compound & symmetry & case & observed & functional & remark & result \\
\hline
BAs & P6₃/mmc, No. 194 & - & - & GFN1-xTB (tight binding) & doubtful: it relaxed to a cell whose proportions differ from the given one's by over 8% & near-Fermi-level density of states (DOS, window half-width ≈ 0.2 eV) 0.411 states/eV per atom; average Fermi velocity 9.828 10⁵ m/s; energy relative to zinc blende 993.4 meV atom⁻¹ \\
LuIn₂S₄ & Imma, No. 74 & - & - & r²SCAN & - & ρ 5.154 g/cm3; average nearest-neighbor distance ⟨d_NN⟩ 2.602 Å; a-axis length 7.704 Å; b 7.987 Å; lattice parameter c 11.16 Å; avg. distance from Lu to its 6 NNs 2.697 Å \\
BiO₂ & C2/c, No. 15 & +3% strain applied along the [001] axis & unstrained BiO2 (C2/c): volume 13.98 Å³/atom (diffraction) & r2SCAN+D4 & - & mean atomic volume 14.4 Å3/atom \\
Ta2IrPtCu2Al2 & P-4m2 & - & - & r²SCAN & - & mean atomic volume 14.8 Å3/atom \\